DFT results

Calculations on Na2InBi in P4/mmm with DFT (r2SCAN) yield a volume of 27 Å³/atom.

Calculations on LiFePd2 in P4/mmm with DFT (r2SCAN) yield a volume of 14 Å³/atom.

With DFT (r2SCAN), we obtain for Na3ScO3 in Pm-3m a volume of 13 Å³/atom.

Calculations on Ba3Sb2B4Se10 in C2 with r²SCAN+rVV10 yield a volume of 28 Å³/atom.

Calculations on CdNpF6 in P21/m with DFT (r2SCAN) yield a volume of 13 Å³/atom.

Calculations on LaMgIrSi2 in P4/nmm with DFT (PBE) yield a volume of 19 Å³/atom.

With DFT (r2SCAN), we obtain for GdWB2 in Pnma a volume of 13 Å³/atom.

Calculations on ZrCoGe in P4/nmm (spin-unpolarized) with DFT (r2SCAN) yield a volume of 16 Å³/atom.

With r²SCAN+U, we obtain for Mg3Mn2TiO6 in C2 a volume of 10 Å³/atom.

With r²SCAN+U, we obtain for NaCo3O6 in Cm a volume of 11 Å³/atom.

Calculations on Mn6Ni16Si7 in Fm-3m with r²SCAN+rVV10 yield a volume of 11 Å³/atom. Measurements on it find a volume of 11.96 Å³/atom (diffraction).

With DFT (r2SCAN), we obtain for TlIrF8 in P-1 a volume of 15 Å³/atom.

Calculations on MgB4C2N2 in P21212 with DFT (r2SCAN) yield a volume of 10 Å³/atom.

Calculations on LaWN3 (lanthanum tungsten nitride) in R3c with DFT (r2SCAN) yield a volume of 13 Å³/atom.

Calculations on CrVF5 in C2/c with r²SCAN+U+rVV10 yield a volume of 13 Å³/atom.

Calculations on Li5AlS4 in P21/m with r²SCAN+rVV10 yield a volume of 16 Å³/atom.